Computed values

PBE predicts that CuNbO3 (R-3c) (-3% [11-20] uniaxial strain, lateral dimensions fixed) has a calculated bandgap energy of 0.31 eV. In experiments on unstrained CuNbO3 (C2/m), the band gap is 2.0 eV (approximate value).
WC gives GeO2 (P41212) a volume per atom of 13.9 Å^3/atom. In the lab, GeO2 (P42/mnm) shows a volume of 9.26 Å³/atom (diffraction).
PBE predicts that PbGeSi14 (P-42m) (under uniaxial strain of +0.8% in the [001] direction) has an energy relative to the unstrained structure of 0.463 meV/atom and a tension-positive uniaxial stress of 0.867 GPa.
PBEsol predicts that Sr3HfNb2O9 (P4/mmm) has a volume per atom of 13.2 Å^3/atom.
TPSS gives Ta2NbMoC4 (C2/m) a density of states N(E) averaged over approximately EF ± 0.2 eV of 0.314 states/eV per atom.
LDA predicts that VTaNbC3 (I4mm) has a lattice constant a of 3.062 angstrom, a unit-cell parameter c of 12.99 angstrom, a theoretical density of 9.836 g cm⁻³ and a mean NN distance of 2.112 angstrom.
PBE gives DySmFe17 (R3m) an enthalpy of formation of 0.01 eV/atom.
r²SCAN gives Ti2Ta2NbVC6 (Amm2) (under uniaxial strain of -4.5% in the [001] direction) a volume per atom of 10.2 Å^3/atom.
r²SCAN predicts that CsVI3 (P63/mmc) (spins antiparallel between neighbouring (0001) planes) has a magnetic moment per atom of 0.00 μ_B/atom.
PBEsol gives Cr2AlNbSe6 (R3) a volume per atom of 19.6 Å^3/atom.
LDA gives AlCl3 (C2/m) (1 GPa) an electron effective mass m* of 1.21 m₀.
PBE gives TiVCo2Si2 (Pmn21) a volume per atom of 12.5 Å^3/atom.
LAK predicts that WMo3N2 (Cm) ((001) biaxial strain, ε = -4.5%) has a density of states N(E) averaged over approximately EF ± 0.4 eV of 0.475 states/eV per atom.
LDA predicts that WMoO6 (Amm2) (under uniaxial strain of +3% in the [010] direction) has a volume per atom of 13.8 Å^3/atom.
PBEsol gives SnSSe (P63mc) (on the lattice of WSSe) a density of states N(E) averaged over approximately EF ± 0.2 eV of 0.536 states/eV per atom.
PBEsol gives Fe6GeSi (P4/mmm) ((001) biaxial strain, ε = +1%) a magnetic moment per atom of 1.54 μ_B/atom.